Calculated properties

With r2SCAN, we obtain for bismuthinite (Bi2S3) (Pnma) (on the r2SCAN+D4 structure) an electronic permittivity of 11.6. Experimentally, it has an electronic permittivity of 10.9 (orthorhombic).

Calculations on GdFeO3-type BaZrS3 with B3LYP yield an electronic permittivity of 7.35.

With PBE, we obtain for celestine (SrSO4) (Pnma) an electronic permittivity of 2.76.

With r2SCAN, we obtain for corundum-type Mg4Ta2O9 (P-3c1) an electronic permittivity of 3.59.

With LDA, we obtain for danburite (CaSi2B2O8) an electronic permittivity of 2.89.

With HSEsol, we obtain for α-Bi2O2(SeO3) (Aem2) an electronic permittivity of 4.45.

Calculations on rutile SnO2 with RPBE yield an electronic permittivity of 4.96. Experimentally, SnO2 (P42/mnm) has an electronic permittivity of 4 (rutile, directional average).

Calculations on cubic double perovskite Ba2YTaO6 (geometry optimized at the r²SCAN-D4 level) with r2SCAN yield an electronic permittivity of 4.26.

With PBE+U, we obtain for zincochromite (ZnCr2O4) an electronic permittivity of 5.14.

With RPBE, we obtain for wulfenite (PbMoO4) (I41/a) an electronic permittivity of 4.78.

Calculations on pyrite FeS2 (Pa-3) with r2SCAN+D3 yield an electronic permittivity of 15.1. When it is measured, the electronic permittivity is 21.32 (infrared reflectivity oscillator fit).

Calculations on eulytine-type Bi4Ge3O12 with RPBE yield an electronic permittivity of 4.35. Experiment gives it an electronic permittivity of 4.335 (cubic eulytite, single crystal, 300 K, IR reflectivity).

With r2SCAN, we obtain for ferroelectric LiNbO3 (R3c) (geometry optimized at the r²SCAN-D4 level) an electronic permittivity of 4.92. In the lab, it shows an electronic permittivity of 4.5 (single crystal, at 1060 nm, square of refractive index at 1.06 um).

With HSE06+D3, we obtain for diamond-cubic Ge (Fd-3m) an electronic permittivity of 14.8. Experimentally, it has an electronic permittivity of 15.9.

With B3LYP, we obtain for zinc-blende AlP (F-43m) an electronic permittivity of 7.05. Measurements on AlP (F-43m) find an electronic permittivity of 7.54.

With r2SCAN+D3, we obtain for monoclinic GaTe (C2/m) an electronic permittivity of 8.58. In experiments on GaTe (C2/m), the electronic permittivity is 6.2.

Calculations on lithiophilite (LiMnPO4) (geometry: r2SCAN) with HSE06 (remark: on the structure from r²SCAN) yield an electronic permittivity of 2.80.

Calculations on B1 PbSe (r2SCAN+rVV10 optimized structure) with PBEsol (remark: on the structure from r²SCAN+rVV10) yield an electronic permittivity of 23.6. As measured, PbSe (Fm-3m) has an electronic permittivity of 25.2 (298 K).

Calculations on antifluorite Mg2Ge (Fm-3m) with revPBE yield an electronic permittivity of 17.0. In the lab, it shows an electronic permittivity of 13.9.

With r2SCAN0, we obtain for BiNbO4 (Pnna) an electronic permittivity of 4.90.

Calculations on trigonal Se with BLYP (remark: it relaxed far from the starting structure) yield an electronic permittivity of 2.16. Experiment gives it an electronic permittivity of 12.8 (trigonal, along c).

Calculations on rock-salt BaS with HSE06+D3 yield an electronic permittivity of 4.37. When it is measured, the electronic permittivity is 4.64 (rock-salt).

Calculations on Ca2AlNbO6 (P21/c) with r2SCAN+D3 yield an electronic permittivity of 4.24.

Calculations on rock-salt CsF (Fm-3m) with PBEsol yield an electronic permittivity of 2.42. As measured, it has an electronic permittivity of 2.16.